crystal; symmetry; case; experiment; theory; remark; result
Y3Ni6Ge2; Im-3m; double counting: fixed, bands: r2scan, kelvin: 600; -; r²SCAN+DMFT at 600 K with a fixed double counting; -; smaller of the magnetic-ion shares of the valence and conduction band edge states in DMFT, taken as 0 when no gap exists or a wide band sets it 0.00 %
rhombohedral yttrium borate (YBO3); R-3c; -; YBO3 (monoclinic pseudo-vaterite, C2/c): bulk modulus = 164 GPa (high-pressure powder XRD); HSE06; -; "HSE06 Young's modulus 161 GPa; shear elastic modulus 61 GPa; elastic bulk modulus 146 GPa; minimum single-crystal shear modulus G_min 42.0 GPa; minimum linear compressibility normalized by volumetric compressibility (β_min/βV) 20.8 %"
Bi2In2Se5; P-3m1; -; -; r²SCAN+rVV10; -; B0 40 GPa
tetragonal intermetallic Zr2Co2In; P4/mbm; -; -; r2SCAN; -; mean atomic volume 17.4 Å^3/atom
monoclinic NaSrPS4; P2_1/m; -; -; HSE06; -; calculated minimum direct energy gap 3.49 eV
BaSc2Te4; Pnma; -; -; r²SCAN+rVV10; -; mean atomic volume 31.9 Å^3/atom
trigonal strontium magnesium phosphide SrMg5P4; P-3m1; -; -; r²SCAN+rVV10; -; B0 63 GPa
orthorhombic Ca2GaSbS5 (2 1 0) surface; Pnma; -; -; r²SCAN+rVV10; perhaps lowered by a distortion; surface formation energy 0.37 J/m2
orthorhombic yttrium chromium nitride YCrN2; Pnma; -; -; r2SCAN; -; B0 196 GPa
HfZr5N6; C2/m; (10-1) surface; -; r2SCAN; -; E_vac − EF 2.15 eV
Co8Cu; I4/mmm; -; -; r2SCAN; -; "maximum on-site magnetic moment 1.95 Bohr magnetons; saturation magnetic polarisation Js 1.75 T; magnitude of the spin polarization at the Fermi level 60 %; energetic preference for ferromagnetism over the lowest-lying alternative ordering 225 meV per magnetic atom"
orthorhombic strontium zinc tin selenide SrZnSnSe4; Ama2; -; -; G₀W₀@r²SCAN; -; calculated smallest vertical QP gap minus fundamental QP gap (G₀W₀ without e–h interaction) 0.05 eV